First-principles data

According to OFR2, BaTiP2 [R-3m] has an E_form of -1.1 eV per atom.

At the DFT-PBEsol level, In4NP3 [R3m, rhombohedral] (+3% equibiaxial strain in (0001), other strain components zero) (remark: doubtful: the average over energy may be far from the value at the Fermi level itself, and can even change the other way) shows an average DOS within approximately ±0.2 eV of the Fermi level of 0.063 states/eV per atom.

At the MACE-MPA-0+D3(BJ) (machine-learned potential) level, Ba3In2As2P2 [C2] shows an E_form of -0.8 eV per atom.

According to AM05, AlAu2Y [Fm-3m, cubic] (remark: doubtful) has a mean Fermi speed of 7.850 10⁵ m/s.

At the DFT-PBEsol level, Mg3Zn2O5 [R-3m] (at 6 GPa) shows a lowest optical phonon frequency at Γ (imaginary shown as negative) of 99.52 1/cm, an average lattice thermal conductivity at room temperature of 12.74 W m⁻¹ K⁻¹, a 300 K lattice thermal conductivity (LTC) transverse to the c axis of 14.87 W m⁻¹ K⁻¹, a c-axis lattice thermal conductivity at room temperature of 8.496 W m⁻¹ K⁻¹ and a mean phonon thermal conductivity κph at room temperature, excluding phonon-isotope scattering of 13.18 W m⁻¹ K⁻¹.

According to r2SCAN+rVV10, Ta2GeSi3 [C2, monoclinic] has a calculated band gap of 0.0 eV. In the lab, TaGe0.5Si1.5 (alloy) shows a band gap of 0 eV (metallic, no gap).

At the DFT-PBEsol level, Al3NiRu2 [P-3m1, trigonal] (ε_biax = +4.5% in the (0001) plane) shows an average volume per atom of 14 A^3/atom.

According to PET-MAD-S 1.6 (machine-learned potential), Al2In2AsP3 [R3m, rhombohedral] has an average volume per atom of 24 A^3/atom.

At the DFT-r2SCAN level, CuCaP [P63/mmc, hexagonal] shows a mass density of 4.054 g/cc, a mean NN distance of 2.560 Å, an a of 4.014 Å, a lattice parameter c of 7.901 Å and a ⟨dNN⟩ (Cu site, 3-fold coordination) of 2.318 Å. When it is measured, a = 4.06, c = 7.811 Å (powder XRD).

According to MACE-MPA-0 (machine-learned potential), CuPt2Si [P4/mmm, tetragonal] has an incompressibility of 174 GPa.

At the DFT-HSE06 level, Ni4ScSb [F-43m, cubic] (remark: doubtful: the average over energy may be far from the value at the Fermi level itself, and can even change the other way) shows an average DOS within approximately ±0.2 eV of the Fermi level of 0.820 states/eV per atom.

According to PET-OMat-S (machine-learned potential), Ta3AuZn2 [P4/mmm] has a Voigt–Reuss–Hill shear modulus of 66.29 GPa, a Young's modulus E in the Hill approximation of 175.0 GPa, a C11 of 257.1 GPa, a C12 of 104.7 GPa, a C13 of 127.9 GPa and a C33 of 223.1 GPa.

According to SCAN+rVV10, Al2SeS [R3m, rhombohedral] (remark: doubtful: it relaxed to a cell whose proportions differ from the given one's by over 8%) has a me* of 0.13 mₑ.

According to revPBE0, LiNO2 [Imm2, orthorhombic] has an average volume per atom of 11 A^3/atom.

According to DFT-r2SCAN, Ba4SbICl4 [Cm, monoclinic] (ε_[010] = +1.5%, uniaxial) (remark: without LO-TO splitting) has a maximum zone-center phonon frequency (no LO-TO splitting) of 186 1/cm.

According to r2SCAN+D3(BJ), InAl4P3As2 [R3m] (at 4.5 GPa) has a calculated band gap of 1.4 eV.